{"formula": "Al3NiRu4Ti2", "sg": "P4mm", "xc": "PET-OMat-S (machine-learned potential)", "bulk modulus [GPa]": 189}
{"formula": "PtScMg", "sg": "Cmcm", "xc": "MACE-MPA-0 (machine-learned potential)", "shear modulus (Hill average) [GPa]": 37.31, "Young's modulus (Hill average) [GPa]": 99.06, "Poisson's ratio (Hill average)": 0.328, "longitudinal speed of sound in a polycrystal [km/s]": 4.322, "transverse speed of sound in a polycrystal [km/s]": 2.188, "elastic Debye temperature [K]": 274.7}
{"formula": "CsCl-type RuAl", "xc": "PET-OMAD-S (machine-learned potential)", "shear modulus (Hill average) [GPa]": 98.94, "Young's modulus (Hill average) [GPa]": 255.6, "elastic constant C11 [GPa]": 299.8, "elastic constant C12 [GPa]": 157.2, "elastic constant C44 [GPa]": 123.2, "highest zone-centre vibration of the computed cell [cm⁻¹]": 340.0, "experiment": "shear modulus = 106 GPa (polycrystal, experimental column of Table 8), Young's modulus = 267 GPa (B2)"}
{"formula": "tetragonal BaO2", "sg": "I4/mmm", "case": "uniaxially strained by -1% along [100]", "xc": "r2SCAN", "density [g/cm³]": 5.674, "mean distance to the nearest neighbour [Å]": 1.891, "shortest distance from O to its first shell of neighbours [Å]": 1.492, "longest distance from O to its first shell of neighbours [Å]": 1.492, "mean transverse strain [%]": 0.305, "experiment": "unstrained BaO2 (tetragonal, I4/mmm): density = 5.43 g/cm³"}
{"formula": "GaInAg2Br4I4", "sg": "P1", "xc": "LDA", "theoretical band gap [eV]": 2.0}
{"formula": "Zr4CdGa", "sg": "I422", "case": "+2% uniaxial strain along [110], other dimensions held", "xc": "r2SCAN", "density of states within about 0.2 eV of the Fermi level [states/eV per atom]": 1.052, "energy relative to the unstrained cell [meV/atom]": 4.013, "uniaxial stress, positive in tension [GPa]": 3.005}
{"formula": "CrV3Zr4Ge4", "sg": "C2/m", "case": "pressurized to 15 GPa", "xc": "r2SCAN", "theoretical band gap [eV]": 0.0}
{"formula": "GaMn2Y2", "sg": "Cmmm", "xc": "PBEsol", "lowest optical phonon at the zone centre (negative if imaginary) [cm⁻¹]": 109.7}
{"formula": "Si5C3", "sg": "I-42m", "case": "uniaxially strained by +1.5% along [001]", "xc": "non-SCC DFTB (tight binding)", "volume [Å³/atom]": 14}
{"formula": "CdNa2I4", "sg": "I-42m", "xc": "PBEsol", "lowest optical phonon at the zone centre (negative if imaginary) [cm⁻¹]": 16.07}
{"formula": "In3GaSe2S2", "sg": "R3m", "case": "+1% biaxial strain in the (0001) plane", "xc": "r2SCAN+D3(BJ)", "remark": "without LO-TO splitting", "top optical phonon [cm-1]": 285}
{"formula": "Mg2BaGe2", "sg": "I4/mmm", "xc": "HSE03+SOC", "density of states within about 0.2 eV of the Fermi level [states/eV per atom]": 0.214}
{"formula": "TiVGe", "sg": "I4/mmm", "xc": "LDA", "density of states within about 0.2 eV of the Fermi level [states/eV per atom]": 0.604}
{"formula": "Ba2Pd2SiGe5", "sg": "Amm2", "xc": "PBEsol", "longest distance from Pd to its first shell of neighbours [Å]": 2.544}
{"formula": "NbAg3S2TeSe", "sg": "Cm", "case": "(001)-plane biaxial strain: -2%", "xc": "vdW-DF3-opt1", "energy relative to the unstrained cell [meV/atom]": 5.044, "mean in-plane stress, positive in tension [GPa]": -1.469}
{"formula": "GeTe2", "sg": "Fdd2", "case": "(001)-plane biaxial strain: +3%", "xc": "DD-r2SCANH", "theoretical smallest direct gap [eV]": 1.568}